[DFT (LDA)] Pd2NiSn (Fm-3m): computed bandgap = 0.00 eV
[SOGGA11-X] SnCl3 (C2/m): computed bandgap = 5.56 eV
[HSEsol+SOC] Ti2TaW2N5 (P3m1): computed bandgap = 0.00 eV
[DFT (r2SCAN)] Pd7Cd (Fm-3m), uniaxial strain ∥ [110]: +2.4%, transverse dimensions constant: computed bandgap = 0.00 eV
[r²SCAN+SOC] Sc2PtAg (P4/mmm), constrained to the Sc2NiAg lattice: computed bandgap = 0.00 eV
[hybrid DFT (HSE06)] Ti2CSb (R-3m): computed bandgap = 0.00 eV
[HISS] Sr2Ru2NiIrAs4 (C222), under biaxial strain of -3.6% in the (010) plane, other dimensions fixed: computed bandgap = 0.00 eV
[WC] Sr2ScBiO6 (I4/m): computed bandgap = 2.08 eV
[DFT (LDA)] LiGaS2 (P-4m2): computed bandgap = 2.02 eV; vs observed: LiGaS2 (Pna21): band gap = 3.93 eV (300 K, optical absorption)
[vdW-DF2] A15 Mo3Ga (Pm-3n): computed bandgap = 0.00 eV; vs observed: band gap = 0 eV (A15, a metal, no gap)
[HSEsol] löllingite (FeAs2), external pressure of 4 GPa (remark: doubtful: the k-points may have missed a band edge, or a crossing of bands): computed bandgap = 1.21 eV; vs observed: FeAs2 (Pnnm) at ambient pressure: band gap = 0.22 eV (298 K)
[HISS] SrZn2GeSi (I4mm): computed bandgap = 0.00 eV
[HISS+SOC] BeZnTe2 (Pmn21): computed bandgap = 2.61 eV
[HSE06+D3] ScHAt2 (P63/mmc): computed bandgap = 2.57 eV
[hybrid DFT (HSE06)] ordered Mg0.5Cd0.25Zn0.25O (R3m): computed bandgap = 3.07 eV
[hybrid DFT (HSE06)] rhombohedral LaFeO3, (0001) biaxial strain, ε = +1.2% (remark: doubtful): computed bandgap = 1.94 eV
[RS-DDH] ordered Sc0.25In0.5Al0.25N (Cmmm): computed bandgap = 1.98 eV
[hybrid DFT (HSE06)] PoO2 (Fm-3m), (001) biaxial strain, ε = +2%: computed bandgap = 2.34 eV
[rSCAN] Al4NPBi2 (Pm): computed bandgap = 0.00 eV
[rev-vdW-DF2] Li2HgSiSe4 (I-42m): computed bandgap = 1.14 eV
[DD-r²SCANH] Sn3TeSe5 (R3): computed bandgap = 1.00 eV
[hybrid DFT (HSE06)] YCu2Al (R-3m): computed bandgap = 0.00 eV
[SOGGA11] TaAl5 (Amm2): computed bandgap = 0.00 eV
[hybrid DFT (HSE06)] K3Na6As2P (Immm), +1.5% biaxial strain in the (010) plane: computed bandgap = 1.22 eV